Calculated properties

- ordered WSe1.5Te0.5 [P3m1], P = 2 GPa: rev-vdW-DF2 volume 21 Å³/atom
- zinc-blende GaSb: RPBE volume 32 Å³/atom
- LuPb2AsO6 [P4/mmm], P = 15 GPa: DFT-r2SCAN volume 12 Å³/atom
- Hf6ZrN7 [C2/m]: PET-OMat-S (machine-learned potential) volume 12 Å³/atom
- wurtzite AlSb, uniaxial strain ε = -1.5% along [0001]: PET-OMat-S (machine-learned potential) volume 30 Å³/atom [experimental value: unstrained AlSb (F-43m): volume = 28.86 Å³/atom (diffraction)]
- CeMo2CSi2 [P4/mmm], (110) plane strained biaxially by +1%: MACE-MPA-0 (machine-learned potential) volume 16 Å³/atom
- SnZrO3 [Pm-3m]: MACE-MPA-0 (machine-learned potential) volume 15 Å³/atom
- Si8C7Ge [Pm], +1.2% uniaxial strain along [001]: PET-OMAD-S (machine-learned potential) volume 11 Å³/atom
- rutile CrO2 [P42/mnm]: CHGNet 0.3.0 (machine-learned potential) volume 10 Å³/atom [experimental value: volume = 9.50 Å³/atom (diffraction)]
- FeCo2PtNi4 [P4mm]: EAM (force field) volume 11 Å³/atom
- ordered Sr0.5Ca0.5Hf0.5Zr0.5O3 [F-43m]: DFT-r2SCAN volume 14 Å³/atom
- HfTi3Si4 [Pm]: PET-MAD-S 1.6 (machine-learned potential) volume 15 Å³/atom
- K2SrH2Br2 [P4/mmm]: PBEsol+D3 volume 31 Å³/atom
- Rb2NiTe2 [Immm]: MACE-MPA-0 (machine-learned potential) volume 35 Å³/atom
- ordered W0.5Mo0.5S1.5Se0.5 [P3m1]: PBE+D3(BJ) volume 18 Å³/atom
- HfZr2TiO8 [P-4m2]: SevenNet-0 (machine-learned potential) volume 11 Å³/atom
- TiNb2N3 [I4/mmm], uniaxial strain ε = -2% along [110]: PET-OMat-S (machine-learned potential) volume 11 Å³/atom
- VN [Fm-3m], P = 9 GPa: LAK volume 9 Å³/atom [experimental value: VN (Fm-3m) at ambient pressure: volume = 8.79 Å³/atom (diffraction)]
- InAl2As2Sb [Imm2], uniaxial strain ε = +1.6% along [010]: DFT (LDA) volume 26 Å³/atom
- PtS2 [P-3m1], (0001) plane strained biaxially by +2%: rVV10 volume 19 Å³/atom [experimental value: unstrained PtS2 (P-3m1): volume = 18.26 Å³/atom (diffraction)]
- WSi2 [Fm-3m]: DFT-r2SCAN volume 17 Å³/atom [experimental value: WSi2 (I4/mmm): volume = 13.48 Å³/atom (diffraction)]
- FeZnTe2 [P-4m2], uniaxial strain ε = +1.2% along [110]: rev-vdW-DF2 volume 25 Å³/atom
- GeSiO4 [Cc], -1.6% biaxial strain in the (001) plane: PET-MAD-S 1.6 (machine-learned potential) volume 15 Å³/atom
- LaSb3O8 [Cm]: MACE-MPA-0 (machine-learned potential) volume 14 Å³/atom
- Pb2SnNbO6 [P4/mmm], P = 5 GPa: PET-OMat-S (machine-learned potential) volume 14 Å³/atom
- β-Li3PO4: RPBE volume 11 Å³/atom [experimental value: volume = 9.72 Å³/atom (diffraction)]
- GeSc2Te4 [R-3m]: DFT (LDA) volume 28 Å³/atom
- ordered Sb2Se1.5Te1.5 [Pm], uniaxial strain ε = -1% along [100]: DFT (LDA) volume 29 Å³/atom
- kesterite-type Cu2ZnGeTe4, (001) plane strained biaxially by -0.8%: DFT-PBEsol volume 26 Å³/atom
- Pr2Fe3Ga9 [Cmcm]: DFT-PBE volume 17 Å³/atom
- CdZnSiTe4 [Ama2]: PET-OMat-S (machine-learned potential) volume 34 Å³/atom
- Si2CGe [P3m1]: DFT-PBEsol volume 15 Å³/atom